DFT results

[r²SCAN+D3(BJ)] zinc-blende GaAs [F-43m] (remark: without LO-TO splitting): highest-frequency Γ mode without LO–TO splitting = 275 cm-1; vs lab value: highest zone-centre phonon = 269 cm⁻¹ (far-infrared ellipsometry)
[PET-OMAD-S (machine-learned potential)] Ag3NbSe4 [P-42m]: energy difference ΔE with respect to the P-43m ordered configuration = 75.19 meV atom⁻¹
[PBE+D3(BJ)] trigonal ZrPCl [P3m1], under biaxial strain of +2.4% in the (0001) plane, other dimensions fixed: calculated Eg^dir = 1.927 eV
[GGA-PBE] tetragonal MnCoNi6 [P4/mmm], -1.5% [001] uniaxial strain: a = 3.564 Å, unit-cell parameter c = 7.006 Å, mass density = 8.694 g cm⁻³, avg. NN distance rNN = 2.482 Å, minimum first-shell coordination distance d_min of Ni = 2.470 Å, maximum first-shell Ni–neighbour separation r_max = 2.528 Å
[LDA] hexagonal TaNbC2 [P-6m2], under biaxial strain of -0.8% in the (0001) plane: average DOS within approximately ±0.2 eV of the Fermi level = 0.411 states/eV per atom, mean Fermi speed = 6.371 10⁵ m/s, strain energy Es = 3.240 meV atom⁻¹, average in-plane stress (tensile positive) = -5.178 GPa
[TPSS] orthorhombic Sr2ScNbO6 [Amm2]: calculated Eg^dir = 1.593 eV
[PBE+D4] tetragonal GaAlP2 [P-4m2] (remark: without LO-TO splitting): highest-frequency Γ mode without LO–TO splitting = 457 cm-1
[GGA-PBE] monoclinic Li2CoGeO4 [P2/m], -1% [010] uniaxial strain: net spin moment = 0.38 μB per atom